Computed values

With DFT (PBEsol), we obtain for Ni2PtPd (space group Pmmm) a magnetic moment of 0.54 μB per atom. Calculations on ordered Hf₀.₅Ti₀.₅Si₂ (space group No. 38) (under uniaxial strain of -1.5% in the [100] direction) with DFT (PBEsol) yield a longest distance from Si to its first shell of neighbours of 2.786 Å and a mean transverse strain of 0.454 %. With DFT (PBE), we obtain for wurtzite CdTe (space group P63mc) a shear modulus (Hill average) of 13.40 GPa, a Young's modulus (Hill average) of 35.73 GPa, an elastic constant C11 of 54.65 GPa, an elastic constant C12 of 28.80 GPa and an elastic constant C13 of 22.66 GPa. Experimentally, CdTe (F-43m) has a shear modulus of 14.2 GPa. Experimentally, CdTe (phase not stated) has a Young's modulus of 35.9 GPa (polycrystal, 77 K, hot-pressed Irtran). Calculations on spinel Sn₃N₄ (space group No. 227) (under 12 GPa) with DFT-LDA yield an electron effective mass of 0.16 electron masses. Calculations on Sn₃CuO₄ (space group No. 99) with vdW-DF-cx yield a volume of 16.2 Å³ per atom. Calculations on Ba₂ZrSnO₆ (space group No. 225) with DFT (PBE) yield a calculated smallest direct gap of 3.418 eV. In experiments on BaZr0.5Sn0.5O3 (alloy, Pm-3m), the band gap is 4.2 eV (UV-vis diffuse reflectance at room temperature). With HSE06@PBE, we obtain for ordered W₀.₅Mo₀.₅STe (space group No. 156) (+1.6% uniaxial deformation along [11̄00], cell otherwise fixed) a calculated smallest direct gap of 1.782 eV. Calculations on Co (space group No. 225) with LAK yield a density of states within about 0.2 eV of the Fermi level of 0.625 states/eV per atom, a mean Fermi velocity of 5.365 10⁵ m/s, a spin polarisation near the Fermi level of -60.95 %, a shear modulus (Hill average) of 93.31 GPa, a Young's modulus (Hill average) of 239.5 GPa and an elastic constant C11 of 241.3 GPa. In the lab, it shows a Young's modulus of 199.7 GPa (β (fcc), 298 K) and a C11 of 225 GPa (298 K). In the lab, Co (P63/mmc) shows a shear modulus of 76.532 GPa. With DFT (PBEsol), we obtain for Hf₄WSi₅ (space group No. 166) (under 6 GPa) a volume of 17.2 Å³ per atom. Calculations on TiSiO4 (space group Cmmm) (+1.5% biaxial strain in the (001) plane) with DFT (PBEsol) yield a volume of 9.3 Å³ per atom. With PET-OMat-S (machine-learned potential), we obtain for Pb₃SiGe₄ (space group No. 156) (remark: without LO-TO splitting) a highest zone-center phonon of 277 cm⁻¹. Calculations on D019 YAl₃ (space group No. 194) with PET-OMAD-S (machine-learned potential) yield a volume of 19.1 Å³ per atom.